Formula & Symmetry & System & Method & Remark & Result & observed \\
\hline
SnBiPt$_2$ & P$\bar{6}$m2, hexagonal & - & PBE & - & average DOS within approximately ±0.4 eV of the Fermi level 0.434 states/eV per atom & - \\
Zn$_2$NiGaSb$_2$ & P$\bar{4}$m2, tetragonal & superlattice with 1/1 periodicity & MACE-MPA-0 (machine-learned potential) & - & formation energy -0.05 eV/atom & - \\
cristobalite-like GeSe2 & I-42d & - & PBEsol & - & calculated energy gap 1.34 eV & GeSe2 (amorphous): optical gap = 2.24 eV (298 K, approximate) \\
ZnSrF$_4$ & P4/mmm, tetragonal & - & SevenNet-l3i5 (machine-learned potential) & - & cell volume per atom 13.8 Å³ per atom & ZnSrF4 (I41/a): volume = 14.42 Å³/atom (diffraction) \\
HfWO$_4$ & Cmmm, orthorhombic & - & PBEsol & - & calculated energy gap 0.00 eV & - \\
wurtzite AlAs & P6$_3$mc, hexagonal & - & PBEsol & - & calculated density 3.685 g/cm3; average nearest-neighbour interatomic distance 2.459 Å; lattice constant a 4.011 Å; lattice parameter c 6.593 Å; average distance d$_{avg}$ from As to the 4 nearest atoms 2.461 Å & AlAs (cubic, F-43m): density = 3.76 g/cm³ (300 K) \\
ordered Mg$_{0.5}$Zn$_{0.5}$S$_{0.5}$Se$_{0.25}$Te$_{0.25}$ & Pm, monoclinic & superlattice with 1/1 periodicity & PET-MAD-S 1.6 (machine-learned potential) & - & bulk elastic modulus 55 GPa & - \\
ordered In$_{0.5}$Ga$_{0.5}$S & - & sheet & LAK & doubtful: it includes the strain energy of another functional's geometry & formation energy -0.77 eV/atom & - \\
BiSbSTe2 & - & sheet, two layers, turned 180°, Te over Te & RPBE+D3 & - & bilayer E$_{bind}$ per unit area 0.170 J/m^2 & - \\
In$_4$N$_2$SbAs & Pmm2, orthorhombic & superlattice with 2/2 periodicity & MACE-MPA-0 (machine-learned potential) & - & formation energy 0.13 eV/atom & - \\
TiClF & P6$_3$/mmc, hexagonal & - & PBE & doubtful & magnetic moment 0.30 Bohr magnetons per atom & - \\
GaInNAs & Pmm2, orthorhombic & - & MACE-MPA-0 (machine-learned potential) & doubtful: it relaxed to a cell whose proportions differ from the given one's by over 8% & formation energy -0.05 eV/atom & - \\
ZnSnO2 & P4mm & 1 + 1 superlattice & PBE+D3(BJ) & doubtful & average electron effective mass 0.32 m₀ & - \\
FeBr$_2$ & - & sheet, parallel bilayer, Br-on-Fe stacking & rev-vdW-DF2 & - & magnetic moment 1.33 Bohr magnetons per atom & - \\
TiTaZr$_2$Si$_4$ & Pm, monoclinic & superlattice with 2/2 periodicity & AM05 & doubtful: it includes the strain energy of another functional's geometry & formation energy -0.86 eV/atom & - \\
ordered Al$_{0.5}$Ga$_{0.5}$Sb & P3m1, trigonal & - & PBEsol & - & calculated density 4.897 g/cm3; average nearest-neighbour interatomic distance 2.653 Å; lattice constant a 4.325 Å; lattice parameter c 7.121 Å; average distance d$_{avg}$ from Al to the 4 nearest atoms 2.659 Å & - \\
Co2Ni2SiGe3 & P1 & 2 + 2 superlattice & vdW-DF-cx & - & calculated energy gap 0.00 eV & - \\
Ni4SiGe3 & Pm & - & r2SCAN & - & average DOS within approximately ±0.4 eV of the Fermi level 0.297 states/eV per atom & - \\
Ti$_2$Te$_2$P & - & sheet, parallel-stacked bilayer, Te on top of Te & r²SCAN+D3(BJ) & - & lattice constant a 3.620 Å; average nearest-neighbour interatomic distance 2.592 Å; vertical distance between the top and bottom atoms 16.54 Å; vertical separation of the two layer centers 10.26 Å & - \\
ReMoS$_2$TeSe & Pm, monoclinic & superlattice with 2/2 periodicity & PBE+D3(BJ) & - & average DOS within approximately ±0.4 eV of the Fermi level 0.418 states/eV per atom & - \\
ordered Mg$_{0.5}$Cd$_{0.5}$O & P$\bar{4}$m2, tetragonal & - & MACE-MPA-0 (machine-learned potential) & - & elastic stiffness c44 42.85 GPa; largest normal-mode wavenumber at the simulation cell's Brillouin-zone center 480.1 cm⁻¹; Poisson's ratio (Voigt–Reuss–Hill average) 0.358; longitudinal sound velocity v$_l$ (polycrystalline) 5.312 km/s; speed of sound (shear waves, polycrystal) 2.500 km/s; Debye temperature from elastic wave velocities 343.8 K & - \\
ordered ZnTe$_{0.25}$Se$_{0.25}$S$_{0.5}$ & Cm, monoclinic & superlattice with 1/1 periodicity & LDA & - & reciprocal of the direction-averaged inverse hole effective mass 0.293 m₀ & - \\
PbI$_2$ & - & sheet, two stacked monolayers, same orientation, iodine above deeper-lying iodine & HSE03 & - & calculated energy gap 2.98 eV & - \\
In3GaAl2Sb3As3 & Pm & 2 + 2 superlattice & MACE-MPA-0 (machine-learned potential) & - & formation energy -0.21 eV/atom & - \\